Computed values

formula	symmetry	system	theory	remark	result	experiment
La2GaAlO6	P4/mcc	-	GGA-PBEsol	-	calculated density 6.964 g/cc; average nearest-neighbour interatomic distance 2.024 Å; length of lattice vector a 5.389 Å; cell length c 7.726 Å	-
elemental iron (Fe)	P4132	-	GGA-PBEsol	-	net magnetization 1.6 μ_B/atom	Fe (phase not stated): saturation moment per atom = 2.22 μB (bulk crystalline)
HfNb5N6	P-6m2	-	PET-OMat-S (machine-learned potential)	-	atomic volume 11 Å3/atom	-
BaZrSn2O7	Imma	-	GGA-PBEsol	-	hole eff. mass (directional harmonic avg.) 1.018 m_e	-
MoSSe	P-6m2	+3% uniaxial strain along [11-20]	GFN1-xTB (tight binding)	doubtful: it relaxed to a cell whose proportions differ from the given one's by over 8%	atomic volume 19 Å3/atom	-
Mn2CoPdNi4	Pmmm	-	GGA-PBEsol	-	calculated energy gap 0.0 eV	-
Eu2Ir6Rh6P7	P-3	-	PBE+U	-	atomic volume 15 Å3/atom	-
low-temperature Mn4Al11	-	-	GGA-PBE	-	net magnetization 0.1 μ_B/atom	-
ZrWS2	Pmm2	-	GGA-PBE	-	density of states within about 0.2 eV of the Fermi energy 0.545 states/eV per atom; average Fermi velocity 4.630 10⁵ m/s	-
Ga3N2P	Imm2	-	GGA-PBE	-	atomic volume 14 Å3/atom	-
PbGe3Se2Te2	C2/m	-	MACE-MPA-0 (machine-learned potential)	-	atomic volume 27 Å3/atom	-
Y2NBr3	Ibam	at 3 GPa	GGA-PBEsol	-	atomic volume 22 Å3/atom	-
MnCoNi6	Pmm2	-1% uniaxial strain along [010]	MEAM (force field)	-	strain energy E_s 0.847 meV atom⁻¹; axial stress under uniaxial loading (tensile positive) -2.469 GPa	-
FeVBO4	Pnma	-	r²SCAN	-	maximum site-projected spin moment 3.790 μ_B	-
Fe4CoPt2Ni	Cm	-2.25% biaxial strain in the (001) plane, other dimensions held	optB88-vdW	-	density of states within about 0.2 eV of the Fermi energy 0.947 states/eV per atom; spin polarization near E_F -11.52 %; maximum site-projected spin moment 2.548 μ_B	-
La2RuAlO6	I4/m	-0.5% biaxial strain in the (001) plane	GGA-PBEsol	-	lattice strain Δd/d_0 of the (001) planes 0.403 %	-
NaSbSe2	R-3m	-	SevenNet-0 (machine-learned potential)	-	modulus of rigidity (Hill average) 16.90 GPa; Hill Young's modulus E_H 44.06 GPa; elastic stiffness c11 65.59 GPa; elastic stiffness c12 27.11 GPa; elastic stiffness c13 25.31 GPa; elastic stiffness c33 51.91 GPa	-
Mg2Cd2SSeTe2	Pmm2	-	GGA-PBE	-	CBM effective mass 0.14 m_e	-
TaNbS2Te2	P3m1	-	r2SCAN+D3(BJ)	-	density of states within about 0.2 eV of the Fermi energy 1.005 states/eV per atom	-
Rb2NaSbCl6	Fm-3m	on the lattice of Rb2CuSbCl6	rSCAN	-	calculated E_g^dir 3.576 eV	-
PbZrO3	Pm-3m	at 5 GPa	GGA-PBE	-	incompressibility 177 GPa	PbZrO3 (orthorhombic perovskite, Pbam) at ambient pressure: bulk modulus = 154 GPa
Ag6AlBi	Pmm2	+0.75% uniaxial strain along [010]	CHGNet 0.3.0 (machine-learned potential)	-	atomic volume 20 Å3/atom	-
trilithium arsenide (Li3As)	P63/mmc	-	RPBE+D3	-	atomic volume 15 Å3/atom	volume = 16.27 Å³/atom (diffraction)
AlB3N4	Amm2	at 1.5 GPa	GFN1-xTB (tight binding)	doubtful: it relaxed to a cell whose proportions differ from the given one's by over 8%	CBM effective mass 1.21 m_e	-